Computed values

Formula; Symmetry; Case; Theory; Remark; Result; observed
SrLiAs; #187; -; GGA-PBEsol; -; lowest zone-center optical phonon frequency (negative if imaginary) 94.33 1/cm; -
CaLa2In; P4/mmm; -; WC; -; "electronic density of states near the Fermi level (within about 0.2 eV) 1.419 states/eV per atom; avg. Fermi velocity vF 2.516 10⁵ m/s"; -
anti-CdCl2-type Y2C; -; +1.6% biaxial (0001) strain at constant perpendicular cell length; DFT-LDA; -; lowest zone-center optical phonon frequency (negative if imaginary) 133.2 1/cm; -
AlB4N5; Imm2; -; PET-OMat-S (machine-learned potential); -; θD^el 1493 K; -
MoP2; #12; -; r²SCAN+SOC; -; V/N 14.6 Å^3/atom; -
AgCu5; #123; +0.75% [110] uniaxial strain; HSE; -; computed band-gap energy 0.00 eV; -
Hg2Zn3SSe4; R3m; +2.4% biaxial strain in the (11-20) plane; PET-OMAD-S (machine-learned potential); -; lowest zone-center optical phonon frequency (negative if imaginary) 20.67 1/cm; -
stannite-type Cu2HgSiTe4; -; -; GGA-PBEsol; doubtful; "direction-averaged lattice contribution to the thermal conductivity at room temperature 3.312 W m-1 K-1; phonon thermal conductivity perpendicular to the c-axis at room temperature 3.550 W m-1 K-1; Tr(κL)/3 at room temperature with zero isotopic mass variance 3.352 W m-1 K-1"; -
Sr4N2HBr; #166; -; GGA-PBEsol; -; "G_VRH 30.69 GPa; Hill-averaged Young's modulus 75.55 GPa; elastic stiffness coefficient c11 100.6 GPa; elastic stiffness coefficient c12 29.29 GPa; elastic stiffness coefficient c13 23.48 GPa"; -
CaRh3InGe; #187; -; PET-OMAD-S (machine-learned potential); -; ΔHf -0.51 eV atom⁻¹; -
In5PAsSb3; #160; -; HSE; -; electronic density of states near the Fermi level (within about 0.2 eV) 0.029 states/eV per atom; -
SrHg2Ge2; #139; lattice fixed to that of SrHg2In2; HSE; -; lowest zone-center optical phonon frequency (negative if imaginary) -74.33 1/cm; -
GaAl2As3; P3m1; +2.4% biaxial strain in the (11-20) plane, other dimensions held; DFT-LDA; -; "strain energy Es 13.68 meV/atom; average in-plane stress (tensile positive) 3.952 GPa"; -
YNi3ZnAl; #10; -; MACE-MPA-0 (machine-learned potential); -; "G_VRH 56.60 GPa; Hill-averaged Young's modulus 145.1 GPa; Poisson's ratio νH in the Hill approximation 0.281; longitudinal sound velocity vl (polycrystalline) 5.291 km/s; polycrystalline shear wave velocity 2.918 km/s; θD^el 393.6 K"; -
geikielite (MgTiO3); #148; -3% [0001] uniaxial strain; MS1; -; V/N 10.2 Å^3/atom; unstrained MgTiO3 (R-3): volume 10.25 Å³/atom (diffraction)
TaNb3Mo4; Pmmm; +0.8% uniaxial strain along [010]; HSE; -; computed band-gap energy 0.00 eV; -